compound  symmetry  system  method  remark  result  measured
tetragonal Co6 Ta1 W1  No. 123  -  DFT-r2SCAN  -  DOS near E_F (about ±0.2 eV) 0.866 states/eV per atom  -
orthorhombic As1 Bi1 Cd5 P2 Zn1  No. 38  -  PBE+D4  -  calculated bandgap 0.00 eV  -
hexagonal Mg1 O3 Zn2  No. 186  -  HSE06@PBE  -  calculated bandgap 3.06 eV  Mg1 O3 Zn2 (alloy, P63mc): band gap 3.99 eV (film, optical transmission)
monoclinic F3 O1 Tl1 V1  No. 4  -  PBE+U  -  net magnetic moment μ 0.17 Bohr magnetons per atom  -
MnSiO3  R3c  at 2.5 GPa  DFT-r2SCAN  doubtful  directionally averaged hole effective mass (harmonic mean) 4.807 m0  -
monoclinic Mg3 O7 Zn4  No. 8  ordered Cm structure with 48% unlike-atom pairs  DFT-r2SCAN  -  lattice parameter a 13.99 Å; cell parameter along the b axis 3.231 Å; lattice constant c 7.899 Å; mass per unit volume 4.476 g cm⁻³; mean NN distance 1.967 Å; interaxial angle β in the conventional cell 112.0 degrees  -
Mo3Ru5  Pmm2  -  DFT-PBE  -  DOS near E_F (about ±0.2 eV) 1.062 states/eV per atom  -
orthorhombic ordered Si3.5Ge1.5C2  No. 44  (001) biaxial strain, ε = -3.6%  DFT-PBEsol  -  V/N 13.3 Å^3/atom  -
rhombohedral Co1 Pd1  No. 166  -1% axial strain in the [0001] direction  DFT-PBE  -  net magnetic moment μ 1.08 Bohr magnetons per atom  unstrained Co1 Pd1 (phase not stated): saturation moment per atom 1.16 μB
orthorhombic ordered In0.75Ga0.25Te0.875S0.125  No. 38  P = 1 GPa  DFT-r2SCAN  -  longest In bond length in the first coordination shell 3.618 Å; (V − V_0)/V_0 -3.789 %  -
HfZr3O8  I-42m  -  DFT-PBE  -  V/N 11.5 Å^3/atom  -
1T-VTe2  -  -  DFT-HSE06  -  net magnetic moment μ 0.51 Bohr magnetons per atom  -
rhombohedral ordered AlIn0.5Ga0.5O3  No. 146  -  MACE-MPA-0+D3(BJ) (machine-learned potential)  -  G_VRH 100.9 GPa; VRH-averaged elastic modulus E 260.4 GPa; elastic constant C11 373.6 GPa; elastic constant C12 163.8 GPa; elastic constant C13 118.4 GPa; elastic constant C33 325.1 GPa  -
orthorhombic Mg3 S2 Se1  No. 71  -  MACE-MPA-0 (machine-learned potential)  -  V/N 18.7 Å^3/atom  -
orthorhombic Ag1 Cu5 Pt2  No. 65  (010) biaxial strain, ε = +0.75%  DFT (LDA)  doubtful  DOS near E_F (about ±0.2 eV) 0.376 states/eV per atom  -
Fe2NCl  C2  -  DFT-PBEsol  -  ⟨d⟩ from the Fe site to its 2 NNs 1.810 Å  -
tetragonal Ni2 Pt1  No. 139  -0.8% axial strain in the [110] direction  PET-OMat-S (machine-learned potential)  -  E_strain 0.416 meV atom⁻¹; applied uniaxial stress (σ > 0 for tension) -1.398 GPa  -
Sc3Si6N11  P4bm  on the lattice of Y3Si6N11  GFN1-xTB (tight binding)  -  calculated E_g (direct) 0.158 eV  -
TaReSi  Ima2  +1.5% biaxial strain in the (100) plane  LAK  -  DOS near E_F (about ±0.4 eV) 0.398 states/eV per atom  -
tetragonal Ag1 Co4 Cu3  No. 139  -  EAM (force field)  -  G_VRH 45.08 GPa; VRH-averaged elastic modulus E 121.3 GPa; elastic constant C11 161.9 GPa; elastic constant C12 121.0 GPa; elastic constant C13 113.9 GPa; elastic constant C33 154.2 GPa  -
zinc-blende CdS  F-43m  -  DFT-PBEsol  doubtful  ⟨ε_∞⟩ 6.479; orientationally averaged refractive index in the long-wavelength limit 2.545  electronic permittivity 5.27 (zincblende), refractive index 2.5 (hawleyite, at 589 nm)
wurtzite AlSb  -  -  PET-MAD-S 1.6+D3(BJ) (machine-learned potential)  -  minimum optical phonon frequency ω_min at the Γ point (imaginary modes negative) 47.37 1/cm  -
monoclinic Al2 B2 N3 P1  No. 8  -  DFT-PBE  -  effective mass of electrons 0.48 m0  -
monoclinic ordered WS0.25Se1.75  No. 6  -  PBE+D3(BJ)  -  lattice parameter a 5.652 Å; cell parameter along the b axis 3.264 Å; lattice constant c 12.73 Å; mass per unit volume 9.335 g cm⁻³; mean NN distance 2.503 Å; interaxial angle β in the conventional cell 90.01 degrees  -